Calculated properties

Within vdW-DF3-opt2, beta-HfB₂O₅ is found to have an average volume per atom of 8.5 Å³/atom. C14 Laves phase TiCr₂ was studied in r²SCAN, at 300 K with vibrations, where its average volume per atom equals 13.3 Å³/atom. In the lab, it shows a volume of 14.05 Å³/atom (diffraction). Cu1 O4 S1 (No. 62) was studied in SCAN, where its average volume per atom equals 11.2 Å³/atom. In experiments on it, the volume is 11.36 Å³/atom (diffraction). Within vdW-DF-cx, CdI2-type GeI₂ (No. 164) is found to have an average volume per atom of 34.8 Å³/atom. Measurements on GeI2 (P-6m2) find a volume of 32.94 Å³/atom (diffraction).